Computed values

Task: estimate the PET-OMAD-S+D3(BJ) (machine-learned potential) result for Ba4TeS3 in Pm-3m.
Answer: ΔH_f -2.1 eV per atom

Q: What does r2SCAN+D3(BJ) give for monoclinic SbOCl₂Br in #12 (remark: without LO-TO splitting)?
A: The highest Γ-point phonon frequency is 774 cm^-1.

Task: estimate the r2SCAN+D3(BJ) result for trigonal HfSnS₄ in #164 (2 + 2 superlattice) (remark: doubtful).
Answer: orientation-averaged phonon thermal conductivity at 300 K 9.906 W/(m K), basal-plane (⊥ c) lattice thermal conductivity at T = 300 K 14.36 W/(m K), κ_L,c(300 K) 1.002 W/(m K) and orientation-averaged phonon thermal conductivity at 300 K for isotopically pure material 10.08 W/(m K)

Q: What does TPSS give for Cu3Au-type TiIr₃?
A: The ΔH_f is -0.7 eV per atom.

Task: estimate the PET-OMAD-S (machine-learned potential) result for tetragonal La₂Zn₂PSbO₂ in #99 (+3% uniaxial strain along [100], other dimensions held) (remark: without LO-TO splitting).
Answer: highest Γ-point phonon frequency 357 cm^-1

Q: What does r2SCAN meta-GGA give for LaInSe2 in R3m (on the lattice of YInSe2) (remark: without LO-TO splitting)?
A: The highest Γ-point phonon frequency is 172 cm^-1.

Task: estimate the mBEEF result for trigonal Zr₃SeTe₅ in #156.
Answer: near-Fermi-level density of states (DOS, window half-width ≈ 0.2 eV) 0.204 states/eV per atom

Task: estimate the GW (G0W0@HSE06) result for tetragonal CaSiN₂ (calcium silicon nitride) in #122.
Answer: calculated band gap E_g 6.2 eV
In the lab, CaSiN2 (orthorhombic, Pbca) shows an optical gap of 4.16 eV (powder, diffuse reflection spectrum).

Task: estimate the MACE-MPA-0 (machine-learned potential) result for A15 Ta₃Au (+1% biaxial strain in the (001) plane).
Answer: mean atomic volume 18 Å³ per atom
In experiments on unstrained Ta3Au (Pm-3n), the volume is 17.78 Å³/atom (diffraction).

Q: What does HSE06 hybrid DFT give for InAl3P3Bi in P3m1 (at 4.5 GPa)?
A: The wavenumber of the lowest-lying optical phonon at the Brillouin zone centre (negative if imaginary) is 35.59 cm^-1.

Q: What does DFT-LDA give for trigonal Rh₃P₃ICl₅ in #157?
A: The bulk modulus K is 39 GPa.

Q: What does PET-MAD-S 1.6 (machine-learned potential) give for orthorhombic Ag₂CdSnSe₂Te₂ in #42 (remark: without LO-TO splitting)?
A: The highest Γ-point phonon frequency is 199 cm^-1.

Task: estimate the r2SCAN+D3(BJ) result for monoclinic BaSr₂Ca₂O₅ in #12.
Answer: mean electronic dielectric constant ε_∞ 3.641 and mean long-wavelength refractive index 1.908

Q: What does GGA-PBEsol give for K2AcSbSe4 in P2/m?
A: The ΔH_f is -1.2 eV per atom.

Q: What does HSE06 hybrid DFT give for tetragonal W₂GeSi₃ in #123?
A: The ΔH_f is -0.2 eV per atom.

Q: What does SevenNet-l3i5 (machine-learned potential) give for rhombohedral CdZn₃Se₃Te in #160?
A: The elastic stiffness coefficient c44 is 16.07 GPa, the Poisson's ratio ν_H in the Hill approximation is 0.336, the polycrystalline longitudinal sound velocity is 3.807 km s⁻¹, the isotropic aggregate V_S is 1.894 km s⁻¹ and the θ_D from elastic constants is 212.0 K.

Task: estimate the GGA-PBEsol result for monoclinic SrCaSn₂S₄ in #10.
Answer: ΔH_f -1.3 eV per atom

Q: What does MS-PBEl give for hexagonal CuAg₃ in #187?
A: The mean atomic volume is 16 Å³ per atom.

Task: estimate the DFT-LDA result for Lu2S2Te in P-3m1 (on the lattice of La2S2Te).
Answer: calculated band gap E_g 1.4 eV

Task: estimate the SCAN result for trigonal Al₂WO₆ in #162 (at 10 GPa).
Answer: calculated band gap E_g 2.9 eV

Q: What does SCAN give for hexagonal V₄LiCuC₂ in #187 (on the lattice of V4AuCuC2)?
A: The calculated band gap E_g is 0.0 eV.

Task: estimate the r2SCAN meta-GGA result for CdZn2In2O6 in R3m (+1.5% biaxial strain in the (11-20) plane).
Answer: calculated band gap E_g 0.8 eV

Task: estimate the r2SCAN meta-GGA result for rhombohedral ThCdNAs in #166.
Answer: calculated band gap E_g 0.8 eV

Task: estimate the GGA-PBEsol result for orthorhombic Ga₄S₄TeSe in #44.
Answer: calculated minimum direct band gap 2.073 eV

Task: estimate the HSE06 hybrid DFT result for tetragonal CdHg₂Zn₂S₅ in #119.
Answer: calculated band gap E_g 1.6 eV

Task: estimate the MS-B86bl result for tetragonal V₂Mn in #139 (-1.5% biaxial strain in the (110) plane, other dimensions held).
Answer: near-Fermi-level density of states (DOS, window half-width ≈ 0.2 eV) 0.470 states/eV per atom, mean carrier speed at the Fermi energy 5.236 10⁵ m/s, energy relative to the unstrained structure 9.700 meV/atom and average in-plane stress (σ_xx + σ_yy)/2 (tensile > 0) -8.570 GPa

Task: estimate the r2SCAN+rVV10 result for Pt4TeS3 in Pm.
Answer: avg. 1NN shell distance (Pt site) 2.590 Å

Task: estimate the GGA-PBEsol result for tetragonal TiIrCu₂ in #129.
Answer: wavenumber of the lowest-lying optical phonon at the Brillouin zone centre (negative if imaginary) 66.03 cm^-1

Q: What does PET-MAD-S 1.6 (machine-learned potential) give for trigonal NaLiTa₂S₄ in #164?
A: The bulk modulus K is 82 GPa.

Q: What does r2SCAN+D4 give for chalcopyrite copper gallium diselenide (-0.5% biaxial strain in the (100) plane)?
A: The mean atomic volume is 21 Å³ per atom.
When unstrained CuGaSe2 (I-42d) is measured, the volume is 21.76 Å³/atom (293 K, diffraction).

Q: What does HSE06 hybrid DFT give for orthorhombic Y₂Ti₂SiGe in #74?
A: The polycrystalline longitudinal sound velocity is 5.779 km s⁻¹, the isotropic aggregate V_S is 3.272 km s⁻¹ and the θ_D from elastic constants is 394.8 K.

Task: estimate the HSEsol result for Sc4AuGa3 in P4/mmm.
Answer: calculated band gap E_g 0.0 eV